Simulation summary

With DFT (r2SCAN), we obtain for tetragonal Co5Hf4Y (P4/mmm, tetragonal) a volume of 16 Å³ per atom. Calculations on rhombohedral Bi3SbSeTe5 (R3m, rhombohedral) (+2% (0001) biaxial strain) with HSE06+D3 yield a volume of 33 Å³ per atom. Calculations on Sc2IrCrO8 (Cmmm) with DFT (PBEsol) yield a volume of 11 Å³ per atom. Calculations on monoclinic CoAl7MoRu2 (Cm, monoclinic) with HISS yield a volume of 14 Å³ per atom. With PET-MAD-S 1.6 (machine-learned potential), we obtain for monoclinic Pb2CaTe3 (C2/m, monoclinic) a volume of 34 Å³ per atom. With MACE-MPA-0+D3(BJ) (machine-learned potential), we obtain for cubic Li9NS3 (Pm-3m, cubic) a volume of 12 Å³ per atom. Calculations on monoclinic AlRuLa (C2/m, monoclinic) with hybrid DFT (HSE06) yield a volume of 22 Å³ per atom. Calculations on Pd2BiTe (P-6m2) (-1.2% uniaxial strain along [1-100]) with HISS yield a volume of 22 Å³ per atom. With PET-OMAD-S (machine-learned potential), we obtain for tetragonal Hg4SSe2Te (P-4m2, tetragonal) a volume of 29 Å³ per atom. Calculations on monoclinic C6H5N3OS (P2_1, monoclinic) (external pressure of 2 GPa) with PBEsol+D3(BJ) yield a volume of 9 Å³ per atom. When C6H5N3OS (P21) at ambient pressure is measured, the volume is 10.86 Å³/atom (diffraction). With SevenNet-0 (machine-learned potential), we obtain for cubic Si3Bi4 (P-43m, cubic) (external pressure of 2 GPa) a volume of 30 Å³ per atom. Calculations on tetragonal Cu2SrSiS4 (P-42c, tetragonal) (external pressure of 3 GPa) with PET-OMat-S (machine-learned potential) yield a volume of 21 Å³ per atom. Calculations on orthorhombic AlZr3N (Cmcm, orthorhombic) (ε_[010] = +1%, uniaxial) with DFT (LDA) yield a volume of 17 Å³ per atom. Calculations on HgZn2S2Se (R3m) with DFT (PBEsol) yield a volume of 22 Å³ per atom. With PET-OMat-S (machine-learned potential), we obtain for hexagonal InNiY (P-62m, hexagonal) a volume of 20 Å³ per atom. Calculations on monoclinic C2HgN2Se2 (C2/m, monoclinic) (external pressure of 0.5 GPa) with r²SCAN+D3(BJ) yield a volume of 21 Å³ per atom. Calculations on trigonal Sn4Ni2Ru5 (P3m1, trigonal) with PET-OMat-S (machine-learned potential) yield a volume of 16 Å³ per atom. Calculations on MnGaAl2 (I4/mmm) with DFT (LDA) yield a volume of 13 Å³ per atom. Calculations on tetragonal Pt2MnMgN (P4/mmm, tetragonal) with LAK (remark: not the ground state; doubtful) yield a volume of 15 Å³ per atom. With SevenNet-0 (machine-learned potential), we obtain for Ag3AuHg2O8 (P-1) (-2% uniaxial strain along [100]) a volume of 14 Å³ per atom. Calculations on Ti4TaCrC4 (P3m1) with HISS (remark: doubtful) yield a volume of 12 Å³ per atom. Calculations on hexagonal Cu3Nb4 (P6/mmm, hexagonal) with hybrid DFT (HSE06) yield a volume of 15 Å³ per atom. With PET-OMat-S (machine-learned potential), we obtain for trigonal Sn3Ge2C7 (P3m1, trigonal) a volume of 14 Å³ per atom. Calculations on rhombohedral TiBi2CaO6 (R3, rhombohedral) (external pressure of 4 GPa) with DFT (r2SCAN) yield a volume of 14 Å³ per atom. Calculations on monoclinic GaInB2As4 (Cm, monoclinic) (external pressure of 2.5 GPa) with DFT (r2SCAN) yield a volume of 18 Å³ per atom. With hybrid DFT (HSE06), we obtain for cubic NbSnSrNaO6 (F-43m, cubic) a volume of 13 Å³ per atom. Calculations on cubic SnAuSb (F-43m, cubic) with PET-OMAD-S (machine-learned potential) yield a volume of 25 Å³ per atom. With DFT (r2SCAN), we obtain for GeSnSTe (P4/mmm) a volume of 26 Å³ per atom. Calculations on PbSnBi2 (Fm-3m) with MACE-MPA-0 (machine-learned potential) yield a volume of 31 Å³ per atom. With DFT (r2SCAN), we obtain for monoclinic Ni4La2Sb2CN (C2/m, monoclinic) (ε_[010] = -0.75%, uniaxial) a volume of 17 Å³ per atom. With MACE-MPA-0 (machine-learned potential), we obtain for TiVO4 (I41md) a volume of 11 Å³ per atom. Calculations on Pt3Cu2 (R-3m) (at 5 GPa) with DFT (PBEsol) yield a volume of 13 Å³ per atom.